DFT results

| compound | symmetry | case | method | remark | result | observed |
|---|---|---|---|---|---|---|
| Rb2BeO2 | I4/mmm | - | PBEsol | - | energy of formation -1.7 eV/atom | - |
| YAuZn2Ge | I4mm | - | OFR2 | - | density of states within about 0.2 eV of the Fermi level 0.286 states/eV per atom | - |
| KGdTe2 | R-3m | - | PBEsol | - | volume 35 Å³/atom | volume = 35.66 Å³/atom (diffraction) |
| ScIrRhGa | F-43m | - | MACE-MPA-0 (machine-learned potential) | - | bulk modulus 189 GPa | - |
| NbTaMo4 | Cmmm | +4.5% shear strain between [100] and [001] | r2SCAN | - | density of states within about 0.2 eV of the Fermi level 0.418 states/eV per atom; energy relative to the unstrained cell 16.00 meV/atom; shear stress 6.823 GPa | - |
| Hf2TiTe3H6 | Cm | - | PBEsol | - | volume 13 Å³/atom | - |
| Hg4ZnS5 | I-4m2 | +0.5% uniaxial strain along [100] | Stillinger-Weber (force field) | - | energy relative to the unstrained cell 0.142 meV/atom; uniaxial stress, positive in tension 0.371 GPa | - |
| SnSi3O8 | Pmmm | - | rigid-ion Morse (force field) | without LO-TO splitting | top optical phonon 1012 cm-1 | - |